First-principles data

Formula  Symmetry  System  Method  Result  experiment
Li₂AuN₃  P-6m2  -  PET-MAD, harmonic (on a structure that the potential relaxed and DFT didn't)  MLIP-predicted lowest ω_opt(Γ) (< 0 if imaginary) -13 1/cm; highest Γ-point phonon frequency without LO-TO splitting (machine-learning potential) 1987 1/cm; MLIP-predicted frequency of the softest cell-doubling mode (negative for an unstable mode) -16 1/cm; largest imaginary phonon frequency from a machine-learning potential (given as negative, 0 if none) -16 1/cm; upper limit of the phonon spectrum predicted by an ML potential 1987 1/cm  -
KAg₂VO₄  I-42m  -  a learned potential, harmonic, on a structure that the potential relaxed and DFT didn't  MLIP-predicted lowest ω_opt(Γ) (< 0 if imaginary) 26 1/cm; highest Γ-point phonon frequency without LO-TO splitting (machine-learning potential) 800 1/cm; MLIP-predicted frequency of the softest cell-doubling mode (negative for an unstable mode) 10 1/cm; largest imaginary phonon frequency from a machine-learning potential (given as negative, 0 if none) 0 1/cm; upper limit of the phonon spectrum predicted by an ML potential 853 1/cm; ⟨ωph⟩ (ML potential) 282 1/cm  -
RbVWO6  Cc  element: Rb  a learned potential, harmonic, on a structure that the potential relaxed and DFT didn't  MLIP-predicted lowest ω_opt(Γ) (< 0 if imaginary) 44 1/cm; highest Γ-point phonon frequency without LO-TO splitting (machine-learning potential) 973 1/cm; MLIP-predicted frequency of the softest cell-doubling mode (negative for an unstable mode) 36 1/cm; largest imaginary phonon frequency from a machine-learning potential (given as negative, 0 if none) 0 1/cm; upper limit of the phonon spectrum predicted by an ML potential 997 1/cm; ⟨ωph⟩ (ML potential) 375 1/cm  -
YRu  Pm-3m  -  a learned potential, harmonic, on a structure that the potential relaxed and DFT didn't  MLIP-predicted lowest ω_opt(Γ) (< 0 if imaginary) 170 1/cm; highest Γ-point phonon frequency without LO-TO splitting (machine-learning potential) 170 1/cm; MLIP-predicted frequency of the softest cell-doubling mode (negative for an unstable mode) 103 1/cm; largest imaginary phonon frequency from a machine-learning potential (given as negative, 0 if none) 0 1/cm; upper limit of the phonon spectrum predicted by an ML potential 222 1/cm; ⟨ωph⟩ (ML potential) 139 1/cm  -
SrIn₆  Cmmm  element: Sr  PET-MAD, harmonic (on a structure that the potential relaxed and DFT didn't)  MLIP-predicted lowest ω_opt(Γ) (< 0 if imaginary) -4 1/cm; highest Γ-point phonon frequency without LO-TO splitting (machine-learning potential) 164 1/cm; MLIP-predicted frequency of the softest cell-doubling mode (negative for an unstable mode) -8 1/cm; largest imaginary phonon frequency from a machine-learning potential (given as negative, 0 if none) -8 1/cm; upper limit of the phonon spectrum predicted by an ML potential 171 1/cm  -
O3-sodium cobalt oxide  R-3m  -  a learned potential, harmonic, on a structure that the potential relaxed and DFT didn't  MLIP-predicted lowest ω_opt(Γ) (< 0 if imaginary) 208 1/cm; highest Γ-point phonon frequency without LO-TO splitting (machine-learning potential) 613 1/cm; MLIP-predicted frequency of the softest cell-doubling mode (negative for an unstable mode) 97 1/cm; largest imaginary phonon frequency from a machine-learning potential (given as negative, 0 if none) 0 1/cm; upper limit of the phonon spectrum predicted by an ML potential 665 1/cm; ⟨ωph⟩ (ML potential) 408 1/cm  highest zone-centre phonon 586 cm⁻¹ (powder, Raman scattering)
Y₆Se₅  C2/m  -  a learned potential, harmonic, on a structure that the potential relaxed and DFT didn't  MLIP-predicted lowest ω_opt(Γ) (< 0 if imaginary) 63 1/cm; highest Γ-point phonon frequency without LO-TO splitting (machine-learning potential) 234 1/cm; MLIP-predicted frequency of the softest cell-doubling mode (negative for an unstable mode) 47 1/cm; largest imaginary phonon frequency from a machine-learning potential (given as negative, 0 if none) 0 1/cm; upper limit of the phonon spectrum predicted by an ML potential 234 1/cm; ⟨ωph⟩ (ML potential) 146 1/cm  -
Na₃VSeS₃  Cc  -  a learned potential, harmonic, on a structure that the potential relaxed and DFT didn't  MLIP-predicted lowest ω_opt(Γ) (< 0 if imaginary) 33 1/cm; highest Γ-point phonon frequency without LO-TO splitting (machine-learning potential) 514 1/cm; MLIP-predicted frequency of the softest cell-doubling mode (negative for an unstable mode) 29 1/cm; largest imaginary phonon frequency from a machine-learning potential (given as negative, 0 if none) 0 1/cm; upper limit of the phonon spectrum predicted by an ML potential 514 1/cm; ⟨ωph⟩ (ML potential) 183 1/cm  -
NaTi₂CO₂  P-3m1  -  PET-MAD, harmonic (on a structure that the potential relaxed and DFT didn't)  MLIP-predicted lowest ω_opt(Γ) (< 0 if imaginary) 176 1/cm; highest Γ-point phonon frequency without LO-TO splitting (machine-learning potential) 654 1/cm; MLIP-predicted frequency of the softest cell-doubling mode (negative for an unstable mode) 72 1/cm; largest imaginary phonon frequency from a machine-learning potential (given as negative, 0 if none) 0 1/cm; upper limit of the phonon spectrum predicted by an ML potential 664 1/cm; ⟨ωph⟩ (ML potential) 366 1/cm  -
BeSnF₄  C2  -  a learned potential, harmonic, on a structure that the potential relaxed and DFT didn't  MLIP-predicted lowest ω_opt(Γ) (< 0 if imaginary) 68 1/cm; highest Γ-point phonon frequency without LO-TO splitting (machine-learning potential) 849 1/cm; MLIP-predicted frequency of the softest cell-doubling mode (negative for an unstable mode) -29 1/cm; largest imaginary phonon frequency from a machine-learning potential (given as negative, 0 if none) -29 1/cm; upper limit of the phonon spectrum predicted by an ML potential 944 1/cm  -
LiBaSb  P63/mmc  element: Sb  a learned potential, harmonic, on a structure that the potential relaxed and DFT didn't  MLIP-predicted lowest ω_opt(Γ) (< 0 if imaginary) 68 1/cm; highest Γ-point phonon frequency without LO-TO splitting (machine-learning potential) 336 1/cm; MLIP-predicted frequency of the softest cell-doubling mode (negative for an unstable mode) 34 1/cm; largest imaginary phonon frequency from a machine-learning potential (given as negative, 0 if none) 0 1/cm; upper limit of the phonon spectrum predicted by an ML potential 351 1/cm; ⟨ωph⟩ (ML potential) 154 1/cm  -
Sr₂CdAs₂  Cmc2₁  element: Sr  PET-OMAD, harmonic (on a structure that the potential relaxed and DFT didn't)  MLIP-predicted lowest ω_opt(Γ) (< 0 if imaginary) 66 1/cm; highest Γ-point phonon frequency without LO-TO splitting (machine-learning potential) 185 1/cm; MLIP-predicted frequency of the softest cell-doubling mode (negative for an unstable mode) 31 1/cm; largest imaginary phonon frequency from a machine-learning potential (given as negative, 0 if none) 0 1/cm; upper limit of the phonon spectrum predicted by an ML potential 203 1/cm; ⟨ωph⟩ (ML potential) 118 1/cm  -